Calculated properties

With PET-OMat-S+D3(BJ) (machine-learned potential), we obtain for chalcopyrite-type CuPN$_{2}$ (-1.2% strain applied along the [001] axis) a V/N of 9 Å³ per atom.
With rVV10, we obtain for Tl3SCl (space group C2/m) a V/N of 31 Å³ per atom.
Calculations on ordered Rb$_{0.5}$Na$_{0.5}$MgBi (space group P4mm, no. 99) with r²SCAN yield a V/N of 34 Å³ per atom.
Calculations on AlCu$_{2}$Ta (space group P4mm, no. 99) with LDA yield a V/N of 13 Å³ per atom.
Calculations on Ti$_{2}$ZrSSe$_{5}$ (space group P3m1, no. 156) with r²SCAN+D3(BJ) yield a V/N of 23 Å³ per atom.
With r²SCAN, we obtain for MnPt5 (space group Cmmm) (+2% biaxial strain in the (010) plane) a V/N of 15 Å³ per atom.
With LDA, we obtain for Hf$_{6}$N$_{2}$O (space group P$\bar{3}$1m, no. 162) a V/N of 15 Å³ per atom.
Calculations on Sr2CN2BrI (space group Cm) with r²SCAN yield a V/N of 26 Å³ per atom.
With HSE, we obtain for ordered In$_{0.5}$Ga$_{0.5}$As$_{0.25}$P$_{0.5}$Sb$_{0.25}$ (space group P2, no. 3) a V/N of 26 Å³ per atom.
With GGA-PBEsol, we obtain for Al$_{4}$W$_{2}$Sc (space group I4/mmm, no. 139) a V/N of 16 Å³ per atom.
With WC, we obtain for α-GeTe (space group R3m, no. 160) (+3% strain applied along the [11$\bar{2}$0] axis) a V/N of 26 Å³ per atom. In the lab, unstrained GeTe (Fm-3m) shows a volume of 27.16 Å³/atom (diffraction).
With PET-MAD-S 1.6 (machine-learned potential), we obtain for MnNb$_{4}$ (space group I4/m, no. 87) ((001) plane strained biaxially by +2%) a V/N of 17 Å³ per atom.
With GGA-PBEsol, we obtain for YSc$_{4}$N$_{5}$ (space group I4/m, no. 87) a V/N of 12 Å³ per atom.
Calculations on Sn$_{3}$CdO$_{4}$ (space group Amm2, no. 38) ((001) plane strained biaxially by +1%) with rVV10 yield a V/N of 19 Å³ per atom.
Calculations on PtPd$_{2}$Ta (space group P4/mmm, no. 123) with HSE yield a V/N of 15 Å³ per atom.
With HSE, we obtain for Al$_{2}$CuIrAg$_{2}$ (space group F222, no. 22) a V/N of 17 Å³ per atom.
With GGA-PBEsol, we obtain for ordered Cd$_{0.5}$Hg$_{0.5}$S$_{0.5}$Te$_{0.5}$ (space group Pmm2, no. 25) ((001) plane strained biaxially by +0.8%) a V/N of 29 Å³ per atom.
Calculations on SnSe (space group Fmm2) (at 3 GPa) with LDA yield a V/N of 25 Å³ per atom. As measured, SnSe (Fm-3m) at ambient pressure has a volume of 27.27 Å³/atom (diffraction).
With PBEsol+D3(BJ), we obtain for ordered MgS$_{0.25}$Te$_{0.75}$ (space group Cm, no. 8) ((001) plane strained biaxially by -2%) a V/N of 29 Å³ per atom.
With GGA-PBEsol, we obtain for TlCdCsCl$_{6}$ (space group P312, no. 149) ((0001) plane strained biaxially by -1.5%) a V/N of 34 Å³ per atom.
Calculations on ZrGeO$_{4}$ (space group Cmmm, no. 65) (pressure: 2 GPa) with vdW-DF-cx yield a V/N of 11 Å³ per atom. Experiment gives ZrGeO4 (I41/a) at ambient pressure a volume of 10.41 Å³/atom (diffraction).
Calculations on ordered SrNiSi$_{2.5}$Ge$_{0.5}$ (space group Amm2, no. 38) with r²SCAN yield a V/N of 17 Å³ per atom.
With GGA-PBEsol, we obtain for ScAg3As2O8 (space group C2/m) a V/N of 13 Å³ per atom.
Calculations on Al$_{2}$Ti$_{5}$ (space group C2/m, no. 12) with HISS yield a V/N of 16 Å³ per atom.
With r²SCAN, we obtain for Sn$_{2}$Ir$_{2}$Mg (space group P$\bar{3}$m1, no. 164) ((11$\bar{2}$0) plane strained biaxially by -1.5%) a V/N of 19 Å³ per atom.
With LDA, we obtain for AgPt$_{8}$ (space group I4/mmm, no. 139) a V/N of 15 Å³ per atom.
Calculations on K3RbGe2As4 (space group Cm) (+1% uniaxial strain along [100]) with r²SCAN yield a V/N of 32 Å³ per atom.
With MACE-MPA-0+D3(BJ) (machine-learned potential), we obtain for Ta$_{3}$NaK$_{2}$O$_{9}$ (space group P$\bar{3}$m1, no. 164) a V/N of 13 Å³ per atom.
Calculations on ordered Na$_{0.5}$Li$_{0.5}$CaSb$_{0.25}$As$_{0.25}$P$_{0.5}$ (space group Pm, no. 6) with HSEsol yield a V/N of 26 Å³ per atom.
Calculations on ordered LiCaP$_{0.5}$As$_{0.5}$ (space group P$\bar{6}$m2, no. 187) with GGA-PBEsol yield a V/N of 19 Å³ per atom.
With HSE, we obtain for Sn$_{2}$Rh (space group I4/mcm, no. 140) ((110) plane strained biaxially by +1%) a V/N of 20 Å³ per atom. Experimentally, unstrained Sn2Rh (I4/mcm) has a volume of 19.37 Å³/atom (diffraction).
With r²SCAN+D3(BJ), we obtain for AgAlO2 (space group P63/mmc) (-0.75% biaxial strain in the (11-20) plane) a V/N of 11 Å³ per atom. As measured, unstrained AgAlO2 (P63/mmc) has a volume of 11.09 Å³/atom (diffraction).